With BLYP, we obtain for NbHf2CrN4 (space group C2/m, no. 12) (keeping the CrTi2NbN4 lattice) a net magnetization of 0.11 μB/atom.
With LAK, we obtain for GaMnGe (space group P4/nmm, no. 129) (magnetic ordering: ferromagnetic) a net magnetization of 1.09 μB/atom. As measured, GaMnGe (P4/nmm) has a saturation moment per atom of 0.5533 μB (4.2 K, saturation magnetization).
Calculations on Ag2Rh5Mn (space group I4/mmm, no. 139) (keeping the MnRh5Cu2 lattice) with DFT (PBEsol) yield a net magnetization of 0.21 μB/atom.
Calculations on FeMnB8 (space group P2/m, no. 10) with DFT (LDA) yield a net magnetization of 0.04 μB/atom.
With DFT (LDA), we obtain for CoCu2 (space group P-3m1) (+3% biaxial strain in the (0001) plane) a net magnetization of 0.49 μB/atom.
With M06-SX, we obtain for MoNiF6 (space group R-3, no. 148) a net magnetization of 0.00 μB/atom.
Calculations on OsCoBa2O6 (space group I4/mmm, no. 139) (keeping the Sr2CoOsO6 lattice) with DFT (r2SCAN) yield a net magnetization of 0.47 μB/atom.
With vdW-DF-cx, we obtain for Ni3Pt2Mo3Mn2 (space group P4/mmm, no. 123) ((110) plane strained biaxially by +2%) a net magnetization of 0.74 μB/atom.
Calculations on FeBaS2O8 (space group P-3m1, no. 164) (uniaxially strained by -0.75% along [0001]) with DFT (PBEsol) yield a net magnetization of 0.33 μB/atom.
Calculations on CoMn4Ge (space group Cmmm, no. 65) with DFT (r2SCAN) yield a net magnetization of 1.87 μB/atom.
With DFT (PBEsol), we obtain for MoLaO4 (space group I4_1/amd, no. 141) (keeping the GdMoO4 lattice) a net magnetization of 0.15 μB/atom.
With HSE06+D3(BJ), we obtain for Fe2Ca3O5Br2 (space group I4/mmm, no. 139) ((001) plane strained biaxially by -4.5%) (remark: doubtful: the k-mesh, or the interpolation on it, may be too coarse) a net magnetization of 0.81 μB/atom.
With DFT (PBEsol), we obtain for FeCo2Ni2Pt (space group Amm2) (Amm2 order with 71% unlike pairs) a net magnetization of 1.28 μB/atom.
Calculations on iron (Fe) (space group Fm-3m, no. 225) with PBEsol+SOC yield a net magnetization of 0.43 μB/atom. In the lab, Fe (cubic) shows a saturation moment per atom of 2.22 μB (low temperature).
Calculations on CoPd (space group Pmma) (-1.5% biaxial strain in the (001) plane) with MS2 yield a net magnetization of 1.14 μB/atom. Experimentally, unstrained CoPd (phase not stated) has a saturation moment per atom of 1.16 μB.
Calculations on Fe2K6O5 (space group Cm, no. 8) with PBEsol0 yield a net magnetization of 0.00 μB/atom.
Calculations on VNbO4 (space group Pmn2_1, no. 31) with TM yield a net magnetization of 0.33 μB/atom.
Calculations on PdF2-type cobalt(II) fluoride (uudd state) with DFT (r2SCAN) yield a net magnetization of 0.00 μB/atom.
With DFT (r2SCAN), we obtain for RhFeBaO6 (space group P312, no. 149) (under 1.5 GPa pressure) a net magnetization of 0.56 μB/atom.
Calculations on NiCo3Rh8Mo4 (space group Cm, no. 8) with r2SCAN+rVV10 yield a net magnetization of 0.29 μB/atom.
With hybrid DFT (HSE06), we obtain for Cr2Nb2TaN5 (space group Imm2, no. 44) (under 15 GPa pressure) a net magnetization of 0.47 μB/atom.
Calculations on Co8AgNiPt2 (space group P2/m, no. 10) (uniaxially strained by -2% along [010]) with BEEF-vdW yield a net magnetization of 1.25 μB/atom.
With HSE06+D3(BJ), we obtain for V3TiSSe7 (space group Pm, no. 6) (keeping the TiMo3SSe7 lattice) a net magnetization of 0.25 μB/atom.
With HISS, we obtain for Cu3Ni4 (space group I4/mmm, no. 139) a net magnetization of 0.43 μB/atom.
Calculations on Co5Zr (space group Cmmm, no. 65) with DFT (LDA) yield a net magnetization of 0.86 μB/atom.
With M06-SX, we obtain for TiBrI2 (space group Ama2) (+3% uniaxial strain along [010], other dimensions held) a net magnetization of 0.25 μB/atom.
Calculations on AlNiCo8Nb2 (space group P3m1, no. 156) with vdW-DF yield a net magnetization of 0.25 μB/atom.
Calculations on PrRbSe2 (space group R-3m, no. 166) (under 2 GPa pressure) with DFT (r2SCAN) yield a net magnetization of 0.50 μB/atom.
Calculations on PdCuCo10 (space group Cm, no. 8) with DFT (r2SCAN) yield a net magnetization of 1.51 μB/atom.
With DFT (r2SCAN), we obtain for NiPdCo2Ru4 (space group Amm2, no. 38) a net magnetization of 0.73 μB/atom.
Calculations on L12 Ni3Pt with DFT (LDA) yield a net magnetization of 0.55 μB/atom. When Ni3Pt (Pm-3m) is measured, the saturation moment per atom is 0.415 μB (Cu3Au type, 0 K, ordered state).
With DFT (r2SCAN), we obtain for In2Fe2STe3 (space group P3m1) a net magnetization of 0.75 μB/atom.